Simulation summary

With LC-ωPBE, we obtain for HfTiZr2S8 [C2] a photon energy at which the absorption coefficient reaches 10 μm⁻¹ of 6.769 eV, a reflectance at 589 nm of 15.27 %, a refractive index at 589 nm of 2.283, an Im(ñ) at 589 nm of 0.000, a refractive index at 193 nm of 3.060 and an Im(ñ) at 193 nm of 0.005.
Calculations on La3Rh4Ga2 [C2/m] with DFT (PBEsol) yield a formation energy of -0.7 eV/atom.
With PET-OMAD-S (machine-learned potential), we obtain for As_C (site 1 of 6) in Nb2WSi3C6 [P3m1] (1 in 24) an energy of substitution of 1.8 eV.
Calculations on Cu2CdSnSeTe3 [Cm] with DFT (PBEsol) yield a near-Fermi-level density of states (DOS, window half-width ≈ 0.4 eV) of 0.142 states/eV per atom, a modulus of rigidity (Hill average) of 19.96 GPa, an E_VRH of 53.27 GPa and a Poisson's ratio ν_H in the Hill approximation of 0.335.
Calculations on Mo_Pt in isoferroplatinum (FePt3) (1 in 24) with r2SCAN meta-GGA (remark: not the ground state; doubtful) yield a near-Fermi-level density of states (DOS, window half-width ≈ 0.4 eV) of 0.747 states/eV per atom, a spin polarization P close to the Fermi level of -35.13 %, a cell spin magnetic moment of 34.38 μ_B and a maximum site-projected spin moment of 3.574 μ_B.
With HSEsol, we obtain for Ag_Pt (site 4 of 4) in Pt9CuSn2 [P4/mmm] (1 in 18) a near-Fermi-level density of states (DOS, window half-width ≈ 0.4 eV) of 0.488 states/eV per atom.
With DFT (PBEsol), we obtain for V2Rh3(001) [Immm] (20.6 Å film) a work function φ of 4.4 eV.
With r2SCAN meta-GGA, we obtain for La2SbSe(11-20) [R-3m] (4.4 Å film) (remark: doubtful) a near-Fermi-level density of states (DOS, window half-width ≈ 0.2 eV) of 0.704 states/eV per atom.
Calculations on neutral Nb_Mo (site 2 of 4) in NbMo15 [Pm-3m] (32-atom cell) with HSE06 hybrid DFT yield a near-Fermi-level density of states (DOS, window half-width ≈ 0.4 eV) of 0.413 states/eV per atom.
With HISS, we obtain for the (100) surface of MnFe3Co [Imm2] (4.8 Å film) (remark: doubtful: the cells may differ in a second way, such as a distortion that only some of them made, so their differences needn't come from the stated change) a near-Fermi-level density of states (DOS, window half-width ≈ 0.2 eV) of 0.181 states/eV per atom, a spin polarization P close to the Fermi level of 57.78 % and a maximum site-projected spin moment of 4.192 μ_B.
Calculations on neutral V_Si (next to 2 Ge and 2 Si) in Ge2Si3 [I41] (40-atom cell, Ge-rich) with PET-OMAD-S (machine-learned potential) yield an E_form of 2.6 eV.
Calculations on a 2D slab of In2AlGaS3Se with TPSS (remark: doubtful: it includes the strain energy of another functional's geometry) yield a formation energy of -0.6 eV/atom.
With DFT-LDA, we obtain for Ag_Pd in HfPd [Cmcm] (1 in 12) (remark: doubtful: it includes the strain energy of another functional's geometry) an energy of substitution of 1.6 eV.
Calculations on Ti4MoIr3(100) [I4/mmm] (10.9 Å film) with DFT-LDA (remark: doubtful: it includes the strain energy of another functional's geometry) yield an E_surf of 2.8 J/m².
Calculations on MnNiSn(11-20) [P63/mmc] (8.6 Å film) with r2SCAN meta-GGA yield an E_surf of 1.1 J/m².
Calculations on a neutral Mo vacancy (site 1 of 3) in TaMo3S7Te [P3m1] (36-atom cell) with optB88-vdW yield a near-Fermi-level density of states (DOS, window half-width ≈ 0.4 eV) of 0.347 states/eV per atom.
Calculations on WAl(100) [P4/nmm] (13.0 Å film) with rev-vdW-DF2 yield a work function φ of 4.4 eV.
Calculations on a 2D slab of ZrTi3Te8 [R-3m] (1 layer) with DFT-LDA (remark: doubtful) yield a near-Fermi-level density of states (DOS, window half-width ≈ 0.2 eV) of 0.323 states/eV per atom.
With MACE-MPA-0 (machine-learned potential), we obtain for Cu substituting for Ta in TaCr2 [Fd-3m] (1 in 8) an energy of substitution of 1.9 eV.
Calculations on Ti2Al3(100) [I4/mmm] (8.3 Å film) with HSE06 hybrid DFT yield a calculated band gap of 0.0 eV.
With DFT (PBEsol), we obtain for Mg2SeTe(11-20) [R-3m] (8.0 Å film) an ionization potential (IP) of 5.0 eV.
With DD-RSH-CAM, we obtain for a neutral Ga vacancy (site 2 of 3) in Ga2AlN3 [P-4m2] (48-atom cell) a calculated largest energy gap near the Fermi level of 1.164 eV, a calculated energy separation between the highest filled and lowest empty states of 0.000 eV, a cell spin magnetic moment of 1 μ_B and a maximum site-projected spin moment of 0.223 μ_B. As measured, Ga2AlN3 (alloy, P63mc) has a band gap of 4.09 eV (film, photoluminescence peak).
With r2SCAN meta-GGA, we obtain for a neutral Sn-on-Hf antisite in HfNi6Sn [P4/mmm] (32-atom cell) a mean outward relaxation of the nearest neighbours around the defect of 0.003 angstrom and a max. displacement of host atoms of 0.029 angstrom.
With r2SCAN+D3(BJ), we obtain for Se3S5 [P1] a formation energy of 0.0 eV/atom.
With HSE06 hybrid DFT, we obtain for the (010) surface of SnPtO4 [Cmmm] (13.2 Å film) a calculated band gap of 0.5 eV.
With N12, we obtain for CaMgAgInSe4 [I-4] a volume per atom of 29 Å³/atom.
Calculations on Zr2Ni2Ag [P4/mbm] with SevenNet-l3i5 (machine-learned potential) yield a C44 of 41.26 GPa, a Poisson's ratio ν_H in the Hill approximation of 0.365, a longitudinal sound velocity v_l (polycrystalline) of 4.839 km/s, a transverse sound velocity v_t of the polycrystalline aggregate of 2.232 km/s and a θ_D from the mean sound velocity of 293.5 K.
With r2SCAN meta-GGA, we obtain for neutral W_Al (next to 6 Al and 6 V) in V3WAl2C2 [P3m1] (32-atom cell) a mean outward relaxation of the nearest neighbours around the defect of 0.004 angstrom and a max. displacement of host atoms of 0.028 angstrom.
With r2SCAN meta-GGA, we obtain for Ba2Mg4GaSn3 [C222] an a of 6.814 angstrom, a b lattice parameter of 6.872 angstrom and a lattice parameter c of 12.18 angstrom.
With r2SCAN meta-GGA, we obtain for Sc5GeSeS4 [C2/m] a near-Fermi-level density of states (DOS, window half-width ≈ 0.4 eV) of 0.218 states/eV per atom, a modulus of rigidity (Hill average) of 56.52 GPa, an E_VRH of 137.4 GPa, a mixing enthalpy with respect to C2/m Sc5GeSe5 and C2/m Sc5GeS5 of 0.046 meV atom⁻¹, a Poisson's ratio ν_H in the Hill approximation of 0.216 and a longitudinal sound velocity v_l (polycrystalline) of 6.445 km/s.
Calculations on neutral V_Sn (site 1 of 2) in Pd15AgSn4 [P4/mmm] (40-atom cell) with EV93 yield a near-Fermi-level density of states (DOS, window half-width ≈ 0.4 eV) of 0.689 states/eV per atom.
Calculations on AuSn4Sb5 [Fmmm] with DFT (PBEsol) yield a volume per atom of 27 Å³/atom.